DFT results

FeAg2GeSe4 (Pc) was studied in r²SCAN, where its ρ equals 5.51 g cm⁻³, its energy above the convex hull of competing phases equals 9 meV per atom and its cohesive energy of the solid equals 3.33 eV per atom.
L10 CoPt (P4/mmm) was studied in GGA-PBE, where its maximum on-site magnetic moment equals 1.94 Bohr magnetons, its magnetisation μ0M equals 0.98 T, its unsigned degree of spin polarisation at EF equals 61 % and its energy of the lowest non-ferromagnetic order relative to the ferromagnetic state equals 42 meV per magnetic atom. When it is measured, the ordered moment is 1.7 μB (for Co, on a powder) and the net moment is 1.2 μB/atom.
RbSbF6 (R-3) was studied in PBE0, where its calculated band gap Eg equals 8.52 eV.
Pd2CoK2S4 (Fmmm) was studied in r²SCAN, where its calculated band gap Eg equals 0.71 eV.
NbCuK2Se4 (Fddd) was studied in r²SCAN, where its formation energy per atom equals -1.11 eV per atom.
Pd6Ca2Ge (Fm-3m) was studied in r²SCAN, where its ρ equals 8.10 g cm⁻³, its energy above the convex hull of competing phases equals 19 meV per atom, its cohesive energy of the solid equals 4.31 eV per atom and its DOS at EF equals 0.32 per eV per atom.
Within GGA-PBE, AgRbTe (P4/nmm) is found to have a formation energy per atom of -0.60 eV per atom.
Zr2AlLiS6 (P-31m) was studied in HSE, where its calculated band gap Eg equals 1.68 eV.
Within r²SCAN+U, ReNbO6 (P4) is found to have a formation energy per atom of -2.29 eV per atom.
ZrYLiO4 (P2/c) was studied in r²SCAN, where its average volume per atom equals 13.7 Å^3/atom.
InPdY (P-62m) was studied in GGA-PBE, where its average volume per atom equals 22.2 Å^3/atom.
Within r²SCAN, LiAu2Sn (P63/mmc) is found to have a bulk modulus of 79 GPa.
cherepanovite (RhAs) was studied in r²SCAN, where its ρ equals 9.46 g cm⁻³, its energy above the convex hull of competing phases equals 23 meV per atom, its cohesive energy of the solid equals 4.68 eV per atom and its DOS at EF equals 0.43 per eV per atom. Measurements on it find a density of 9.72 g/cm³ (cherepanovite).
IrSr2Si5 (Amm2) was studied in GGA-PBE, where its ρ equals 5.24 g cm⁻³, its energy above the convex hull of competing phases equals 7 meV per atom, its cohesive energy of the solid equals 4.68 eV per atom and its DOS at EF equals 0.39 per eV per atom.
CuF3 (Im-3) was studied in r²SCAN, where its maximum on-site magnetic moment equals 1.11 Bohr magnetons, its magnetisation μ0M equals 0.00 T and its energy of the lowest non-ferromagnetic order relative to the ferromagnetic state equals -226 meV per magnetic atom.
Within r²SCAN, Mg6TmLi2 (P-31m) (remark: 4f moments left out; the magnetic order is undecided) is found to have a total magnetic moment per atom of 0.02 μB/atom.